{"compound": "B1 strontium sulfide", "method": "GW (G₀W₀@PBE)", "calculated band gap [eV]": 3.9, "experiment": "band gap 4.1 eV"}
{"compound": "GaAl2BN4", "space_group": "I-42m", "system": "+1.6% (100) biaxial strain", "method": "HSE06@PBE", "calculated band gap [eV]": 4.3}
{"compound": "Ru2Ti3", "space_group": "I4/mmm", "system": "lattice fixed to that of Ru2Al3", "method": "PBE", "calculated band gap [eV]": 0.0}
{"compound": "magnesium germanium nitride", "space_group": "R-3m", "system": "-1.5% (0001) biaxial strain", "method": "HSE06@PBE", "calculated band gap [eV]": 3.8, "experiment": "MgGeN2 (Pna21): band gap 4.28 eV (film, optical transmittance)"}
{"compound": "CdHgS2", "space_group": "P3m1", "method": "PBE0@PBE", "calculated band gap [eV]": 1.8}
{"compound": "magnesium oxide", "system": "[110], [001] shear strain component = +1.5%", "method": "PBE0@PBE", "calculated band gap [eV]": 7.1, "experiment": "unstrained MgO (Fm-3m): band gap 7.8 eV"}
{"compound": "Al2PSb", "space_group": "P-4m2", "system": "under uniaxial strain of +1% in the [100] direction", "method": "PBE", "calculated band gap [eV]": 0.6}
{"compound": "VGa2", "space_group": "P6/mmm", "method": "PBEsol", "calculated band gap [eV]": 0.0}